First-principles data

Formula	Symmetry	System	Method	Remark	Result	lab value
vanadium manganese antimonide (V4MnSb2)	I4/mcm, no. 140	-	GGA-PBE	-	largest spin moment on one atom 0.000 μB	-
lead zinc sulfide (PbZnS2)	P3m1, no. 156	-	r²SCAN	-	volume 26.2 Å³/atom	-
GeO2	R32, no. 155	-	LDA	-	volume 18.0 Å³/atom	GeO2 (P42/mnm): volume = 9.20 Å³/atom (diffraction)
MgAgCu intermetallic	Imma, no. 74	uniaxially strained by +2% along [010]	PET-OMAD-S (machine-learned potential)	-	volume 16.4 Å³/atom	-
indium gallium aluminum antimonide (In3GaAlSb5)	P1, no. 1	ordering with P1 symmetry, 47% of pairs unlike	PET-OMat-S (machine-learned potential)	-	bulk modulus 39 GPa	-
ordered Cd0.25Zn0.75O	Amm2, no. 38	-	PBE0@PBE	-	calculated band gap 2.67 eV	Cd0.25Zn0.75O (alloy, P63mc): band gap = 2.46 eV (film, near-band-edge luminescence)
TiO2	P42/nmc	on the lattice of HfO2	HSEsol	-	calculated smallest direct gap 3.491 eV	unstrained TiO2 (anatase, I41/amd): smallest direct gap = 3.5 eV
CdCl2-type MgCl2	-	+1% equibiaxial strain in (0001)	PET-OMat-S+D3(BJ) (machine-learned potential)	-	energy relative to the unstrained cell 1.137 meV/atom; mean in-plane stress, positive in tension 0.816 GPa	-
bismuth iridium aluminum oxide (Bi2IrAlO6)	P4/mmm, no. 123	-	MACE-MPA-0 (machine-learned potential)	without LO-TO splitting	top optical phonon 725 cm-1	-
Ga2Al2P3As	Pm, no. 6	-	HSE06@PBE	-	calculated smallest direct gap 2.136 eV	-
LiSb3Se8	P21/c, no. 14	at a pressure of 3 GPa	GGA-PBEsol	-	density of states within about 0.4 eV of the Fermi level 0.312 states/eV per atom	-
Ni6GeSi	P4/mmm	-3.6% biaxial strain in the (001) plane	GGA-PBE	-	calculated band gap 0.00 eV	-
ordered Sc0.5Al0.5N	P4/mmm, no. 123	+4.5% shear, axes [100] and [001]	r²SCAN	-	mean electron mass 0.28 m_e	-
CoBa2B6O12	R-3, no. 148	-	PBE+U	-	lattice constant a 7.128 Å; lattice constant c 17.04 Å	a = 7.072, c = 16.738 Å (diffraction)
Be3Pb3S2Se4	P4mm, no. 99	-	r²SCAN	-	energy of formation -0.37 eV/atom	-
calcium silver chromium fluoride (CaAg2CrF7)	Ima2, no. 46	-	PBE+U	-	net moment 0.27 μB/atom	-
AuGaSe2	P3m1	-	r²SCAN	-	volume 25.8 Å³/atom	-
Al5NP4	Imm2, no. 44	-	GGA-PBE	-	mean electron mass 0.45 m_e	-
AlGaAsP	Cm, no. 8	-	r²SCAN	-	hole mass (harmonic mean over directions) 0.255 m_e	-
niobium vanadium arsenide (Nb3V3As2)	R32, no. 155	+1.6% axial strain along [11-20] at fixed cross-section	SevenNet-l3i5 (machine-learned potential)	-	energy relative to the unstrained cell 3.669 meV/atom; uniaxial stress, positive in tension 4.763 GPa	-
manganese zinc fluoride (Mn3ZnF8)	P-42m, no. 111	uniaxially strained by -2.4% along [001]	GGA-PBEsol	-	mean transverse strain 0.779 %	-
IrCo2Cu2Al10 intermetallic	P4mm, no. 99	+3% equibiaxial strain in (001)	LDA	-	density of states within about 0.4 eV of the Fermi level 0.440 states/eV per atom	-
MoSeTe	P-6m2	-0.75% biaxial strain in the (0001) plane	PBE+D3(BJ)	-	lattice constant a 3.358 Å; lattice constant c 13.25 Å; density 7.764 g/cm³; mean distance to the nearest neighbour 2.621 Å; shortest distance from Se to its first shell of neighbours 2.545 Å; longest distance from Se to its first shell of neighbours 2.545 Å	-
wurtzite AlP	-	-	SCAN	-	elastic constant C33 189.5 GPa; elastic constant C44 40.97 GPa	-